Calculated properties

Measurements on BN (F-43m) find a volume of 5.91 Å³/atom (diffraction). When BN (space group P-6m2) is calculated with GFN1-xTB (tight binding), the volume is 9 Å³ per atom.
We ran PBEsol+D3(BJ) on a sheet of Ga2SeS (remark: doubtful) and found that its ionization energy is 6.1 eV.
When TaNb3Bi4 (space group Pmm2) is calculated with WC, the volume is 23 Å³ per atom.
When GaAlAsP (space group Cm) (under uniaxial strain of +3% in the [100] direction) is calculated with GFN1-xTB (tight binding), the volume is 23 Å³ per atom.
When NiMo (space group P4/mmm) is calculated with PET-OMat-S (machine-learned potential), the volume is 13 Å³ per atom.
We ran PBEsol+U on LiCaCrF6 (space group P-31c) (+6.75% shear, axes [1-100] and [0001]) and found that its magnetic moment is 0.3 μB per atom.
We ran r2SCAN+rVV10 on PtS2 (space group P-3m1) (+1.6% uniaxial strain along [1-100]) (remark: doubtful: it relaxed to a cell whose proportions differ from the given one's by over 8%) and found that its energy relative to the unstrained cell is 2.433 meV/atom and its uniaxial stress, positive in tension is 2.619 GPa.
When Zn4S3Se (space group P3m1) ((0001)-plane biaxial strain: +0.5%) is calculated with Stillinger-Weber (force field), the volume is 21 Å³ per atom.
We ran DFT-PBEsol on HfZrTi2O8 (space group Pmm2) (+2.4% uniaxial strain along [001]) (remark: without LO-TO splitting) and found that its highest zone-center phonon is 690 cm⁻¹.
We ran DFT-PBEsol on Pb2Hg6SeSTe6 (space group R3m) (remark: doubtful: the gap is so narrow that the bands may be inverted) and found that its electron effective mass is 0.23 electron masses.
When RbLaGe2O6 (space group P4/mmm) is calculated with DFT-PBEsol, the formation energy is -2.2 eV per atom.
When Cu3TaSe3S (space group R3m) is calculated with DFT-HSE06, the theoretical smallest direct gap is 2.971 eV.
When Zn6GaBi (space group R-3m) is calculated with rev-vdW-DF2, the density of states within about 0.2 eV of the Fermi level is 0.335 states/eV per atom.
We ran DFT-PBEsol on B2 CuZr (under uniaxial strain of -0.8% in the [110] direction) (remark: doubtful) and found that its uniaxial stress, positive in tension is -0.613 GPa.
We ran PET-MAD-S 1.6 (machine-learned potential) on CsSnClI2 (space group Pmmm) and found that its shear modulus (Hill average) is 7.58 GPa, its Young's modulus (Hill average) is 19.92 GPa, its Poisson's ratio (Hill average) is 0.313, its longitudinal speed of sound in a polycrystal is 2.561 km/s, its transverse speed of sound in a polycrystal is 1.336 km/s and its elastic Debye temperature is 127.8 K.
We ran DFT-PBEsol on Pb2FeTaO6 (space group P4/mmm) and found that its volume is 13 Å³ per atom.
We ran Stillinger-Weber (force field) on Cd6S4SeTe (space group P3m1) (remark: without LO-TO splitting) and found that its highest zone-center phonon is 369 cm⁻¹.
We ran DFT-PBEsol on HfGe3O8 (space group Immm) (remark: doubtful: it includes the strain energy of another functional's geometry) and found that its formation energy is -2.1 eV per atom.
We ran DFT (LDA) on Li2Ni3F8 (space group R-3m) and found that its theoretical band gap is 1.0 eV.
When EuBi3 (space group P4/mmm) is calculated with DFT-PBEsol, the formation energy is -0.5 eV per atom.
We ran DFT-PBEsol on KMgYN2 (space group P-4m2) and found that its lattice constant a is 4.109 Å, its lattice constant c is 6.290 Å, its density is 2.820 g/cm³, its mean distance to the nearest neighbour is 2.399 Å, its shortest distance from Mg to its first shell of neighbours is 2.233 Å and its longest distance from Mg to its first shell of neighbours is 2.233 Å.
When La2RuAlO6 (space group Fm-3m) is calculated with DFT (LDA), the density is 7.538 g/cm³, the mean distance to the nearest neighbour is 2.024 Å, the lattice constant a is 7.619 Å and the mean distance from the Al site to its 6 nearest neighbours is 1.840 Å.
We ran DFT-HSE06 on Zr2Nb3N5 (space group R-3m) and found that its theoretical band gap is 0.0 eV.
We ran SevenNet-l3i5 (machine-learned potential) on cubic perovskite CaHfO3 (space group Pm-3m) (at 4 GPa) and found that its volume is 14 Å³ per atom.